First-principles data

Calculations on rhombohedral magnesium metasilicate (space group R3m) with DFT (LDA) yield a volume per atom of 10 Å3/atom. Measurements on MgSiO3 (Pbca) find a volume of 10.39 Å³/atom (diffraction).
With MACE-MPA-0 (machine-learned potential), we obtain for Mn2Co3Ni3 (space group P-4m2) (+2% uniaxial strain along [001]) a volume per atom of 11 Å3/atom.
Calculations on delta-TiH2 (space group Fm-3m) with DFT (LDA) yield a volume per atom of 7 Å3/atom. Experiment gives it a volume of 7.42 Å³/atom (diffraction).
With SevenNet-0 (machine-learned potential), we obtain for InAlN2 (space group P3m1) (-1.5% biaxial strain in the (0001) plane) a volume per atom of 13 Å3/atom.
With DFT-PBEsol, we obtain for monoclinic ordered Ge0.25Si0.75O2 (space group P2/m) a volume per atom of 8 Å3/atom.
Calculations on cubic tungsten(VI) oxide (space group Pm-3m) (-1% biaxial strain in the (110) plane) with DFT-PBEsol yield a volume per atom of 14 Å3/atom. In the lab, unstrained WO3 (P21/c) shows a volume of 13.24 Å³/atom (diffraction).
Calculations on rhombohedral NiZnTi2O6 (space group R3) (-1% uniaxial strain along [1-100]) with rigid-ion Morse (force field) yield a volume per atom of 10 Å3/atom.
With DFT-PBEsol, we obtain for Ti2TaVC4 (space group C2/m) (-3% biaxial strain in the (001) plane) a volume per atom of 10 Å3/atom.
With PBE+D3(BJ), we obtain for orthorhombic Cd2GeZnSe4 (space group Amm2) (at 6 GPa) a volume per atom of 20 Å3/atom.
Calculations on monoclinic SnGeSi (space group Cm) (+0.8% biaxial strain in the (001) plane) with DFT-PBE yield a volume per atom of 27 Å3/atom.
Calculations on orthorhombic ordered In0.25Al0.75As (space group Amm2) with PET-OMat-S+D3(BJ) (machine-learned potential) yield a volume per atom of 24 Å3/atom.
Calculations on hexagonal ordered Si0.5Ge0.5 (space group P63/mmc) with revPBE yield a volume per atom of 19 Å3/atom.
Calculations on Ga3AlN2P2 (space group Cmm2) (+3.6% biaxial strain in the (001) plane) with DFT-PBE yield a volume per atom of 17 Å3/atom.
Calculations on tetragonal ordered InP0.6As0.4 (space group I-4m2) (+1% uniaxial strain along [100]) with GFN1-xTB (tight binding) yield a volume per atom of 27 Å3/atom.
With PW91, we obtain for rock salt calcium sulphide (at 0.5 GPa) a volume per atom of 23 Å3/atom. Measurements on CaS (Fm-3m) at ambient pressure find a volume of 23.03 Å³/atom (diffraction).
With DFT-PBEsol, we obtain for orthorhombic ReSnS2Te2 (space group Imm2) (+0.5% biaxial strain in the (100) plane) a volume per atom of 27 Å3/atom.